Simulation summary

C54 TiSi2 (space group Fddd) / GGA-PBEsol / a: 4.758 Å / lattice parameter b: 8.177 Å / unit-cell parameter c: 8.505 Å / calculated density: 4.177 g cm⁻³ / mean nearest-neighbour distance: 2.523 Å / shortest center-to-vertex distance in the Ti coordination polyhedron: 2.537 Å; vs expt.: a = 4.8, b = 8.27, c = 8.55 Å (quoted from Rosenkranz and Frommeyer, on the paper's own axes), density = 4.1 g/cm³
1T-SnS2, at 1.5 GPa / HSE06@PBE / calculated lowest direct bandgap: 2.446 eV; vs expt.: SnS2 (CdI2 type (C6), P-3m1) at ambient pressure: smallest direct gap = 2.88 eV (direct transition, optical absorption)
Li2O (space group Fm-3m), +2% biaxial strain in the (001) plane, other dimensions held / GGA-PBE / CBM effective mass: 0.60 mₑ
zinc-blende ZnS (space group F-43m), at 7.5 GPa / HSE06@PBE / calculated lowest direct bandgap: 3.814 eV; vs expt.: ZnS (sphalerite, F-43m) at ambient pressure: band gap = 3.6 eV (at Γ)
GaCaGeH (space group P3m1) / TPSS / atomic volume: 17.5 Å^3/atom; vs expt.: volume = 17.90 Å³/atom (diffraction)
AlSb (space group F-43m) / PBE+SOC / atomic volume: 30.3 Å^3/atom; vs expt.: volume = 28.86 Å³/atom (diffraction)
InGa3As4 (space group P-4m2) / PET-OMAD-S (machine-learned potential) (remark: without LO-TO splitting) / highest-frequency Γ mode without LO–TO splitting: 256 cm⁻¹
SnAuY (space group P63mc) / r²SCAN / atomic volume: 23.5 Å^3/atom; vs expt.: volume = 22.87 Å³/atom (diffraction)